First-principles data

We ran DFT (LDA) on AgCuIrRu (P3m1) and found that its density of states N(E) averaged over approximately EF ± 0.2 eV is 0.740 states/eV per atom and its mean Fermi velocity ⟨vF⟩ is 4.739 10⁵ m/s. When Li (Fm-3m) (+3.6% biaxial strain in the (110) plane) is calculated with optB86b-vdW (remark: doubtful), the energy relative to the unstrained structure is 3.423 meV/atom. We ran DFT (PBEsol) on Ti2CS (P63/mmc) (-2% biaxial strain in the (0001) plane) and found that its density of states N(E) averaged over approximately EF ± 0.2 eV is 0.209 states/eV per atom, its energy relative to the unstrained structure is 12.31 meV/atom and its mean biaxial stress (tension positive) is -8.452 GPa. We ran SevenNet-0 (machine-learned potential) on HfTiCN (P4/mmm) and found that its heat of formation is -1.4 eV atom⁻¹. We ran hybrid DFT (HSE06) on AlGaSb2 (P-4m2) and found that its calculated energy band gap is 1.0 eV. When As2Nb (C2/m) is calculated with WC, the calculated energy band gap is 0.0 eV. Measurements on As2Nb (C2/m) find a band gap of 0 eV (a metal, no gap). When wurtzite OZn (P6_3mc) (+1.6% biaxial strain in the (0001) plane) is calculated with PBE0@PBE, the calculated energy band gap is 3.3 eV. When unstrained OZn (P63mc) is measured, the band gap is 3.4 eV (298 K). When rock-salt SSr (at 4 GPa) is calculated with DFT (PBEsol), the calculated energy band gap is 2.1 eV. In the lab, SSr (rock salt, Fm-3m) at ambient pressure shows a band gap of 4.3 eV (indirect). When GaAl2P2As (I-4m2) is calculated with DFT (r2SCAN), the calculated lowest direct bandgap is 2.066 eV. When L12 Pd3Pt (Pm-3m) is calculated with PET-OMAD-S (machine-learned potential), the heat of formation is 0.0 eV atom⁻¹. When AsKZn (P6_3/mmc) is calculated with hybrid DFT (HSE06), the calculated energy band gap is 1.3 eV. We ran DFT (PBEsol) on GeTa (P6_3/mmc) and found that its cell volume per atom is 21 Å³/atom.